DFT results

| compound | symmetry | system | functional | remark | result | expt. |
|---|---|---|---|---|---|---|
| In2TaNbO8 | P2 | +1.5% biaxial strain in the (010) plane, other dimensions held | PBEsol | - | lowest optical phonon frequency at Γ (imaginary shown as negative) 105.6 cm⁻¹; orientationally averaged electronic relative permittivity ε_r,∞ 5.214; static refractive index n(0) averaged over directions 2.283 | - |
| MoCrB2 | Amm2 | - | r²SCAN | - | lowest optical phonon frequency at Γ (imaginary shown as negative) 237.0 cm⁻¹ | - |
| bismuth oxyselenide (Bi2O2Se) | I4/mmm | 2.5 GPa | PBEsol | - | lowest optical phonon frequency at Γ (imaginary shown as negative) 71.11 cm⁻¹; mean phonon thermal conductivity κ_ph at a temperature of 300 K 3.980 W m-1 K-1; phonon thermal conductivity κ_ph in the plane normal to c at 300 K 4.828 W m-1 K-1; lattice thermal conductivity in the c direction at 300 K 2.285 W m-1 K-1; mean κ_lat of the monoisotopic crystal at T = 300 K 4.026 W m-1 K-1 | Bi2O2Se (I4/mmm) at ambient pressure: thermal conductivity 1 W/(m K) (polycrystal, 295 K, measured total); Bi2O2Se (I4/mmm) at ambient pressure: thermal conductivity 1.74 W/(m K) (single crystal, in the basal plane, 300 K, frequency-domain thermoreflectance), thermal conductivity 0.92 W/(m K) (single crystal, along c, 300 K, frequency-domain thermoreflectance) |
| barium iron tantalate (Ba2FeTaO6) | Fm-3m | lattice parameters set to Ba2AlTaO6 values | r²SCAN | - | lowest optical phonon frequency at Γ (imaginary shown as negative) 138.8 cm⁻¹ | - |
| FeTaF6 | Fm-3m | uniaxially strained by -1% along [001] | PBEsol | - | lowest optical phonon frequency at Γ (imaginary shown as negative) 23.45 cm⁻¹ | - |
| LaRu2Ga2B | P4/mmm | - | SevenNet-l3i5 (machine-learned potential) | - | lowest optical phonon frequency at Γ (imaginary shown as negative) 31.65 cm⁻¹ | - |
| 1T-niobium ditelluride | - | uniaxially strained by -1% along [1-100] | rev-vdW-DF2 | - | lowest optical phonon frequency at Γ (imaginary shown as negative) 106.3 cm⁻¹ | - |
| Pb2Sn2S3Te | Amm2 | - | rVV10 | - | lowest optical phonon frequency at Γ (imaginary shown as negative) -33.84 cm⁻¹ | - |
| Ca2AsH | P-3m1 | - | HSE06 | - | lowest optical phonon frequency at Γ (imaginary shown as negative) -502.8 cm⁻¹ | - |
| Cs2MgTiTe4 | I-42m | - | PBEsol | - | lowest optical phonon frequency at Γ (imaginary shown as negative) 40.80 cm⁻¹; orientationally averaged electronic relative permittivity ε_r,∞ 6.405; static refractive index n(0) averaged over directions 2.531 | - |
| MgCu5 | Cmmm | - | EAM (force field) | doubtful: it relaxed to a cell whose proportions differ from the given one's by over 8% | lowest optical phonon frequency at Γ (imaginary shown as negative) 48.40 cm⁻¹ | - |
| Sr2OPo | P4/nmm | [001]–[110] shear strain: +4.5% | r²SCAN | - | lowest optical phonon frequency at Γ (imaginary shown as negative) 40.28 cm⁻¹; orientationally averaged electronic relative permittivity ε_r,∞ 5.287; static refractive index n(0) averaged over directions 2.299 | - |
| iron monoboride (FeB) | P-6m2 | +1.5% biaxial strain parallel to (11-20) | r²SCAN | - | lowest optical phonon frequency at Γ (imaginary shown as negative) 544.1 cm⁻¹ | - |
| manganese aluminum (MnAl) | P4/mmm | 10 GPa | BEEF-vdW | - | lowest optical phonon frequency at Γ (imaginary shown as negative) 361.2 cm⁻¹ | - |
| GaAl3N4 | P3m1 | at 10 GPa | PBEsol | - | lowest optical phonon frequency at Γ (imaginary shown as negative) 128.8 cm⁻¹; mean phonon thermal conductivity κ_ph at a temperature of 300 K 173.1 W m-1 K-1; phonon thermal conductivity κ_ph in the plane normal to c at 300 K 213.3 W m-1 K-1; lattice thermal conductivity in the c direction at 300 K 92.83 W m-1 K-1; mean κ_lat of the monoisotopic crystal at T = 300 K 180.9 W m-1 K-1 | - |
| MnAu5 | P-62m | [0001]–[1-100] shear strain: +6.75% | PBEsol | - | lowest optical phonon frequency at Γ (imaginary shown as negative) 46.72 cm⁻¹ | - |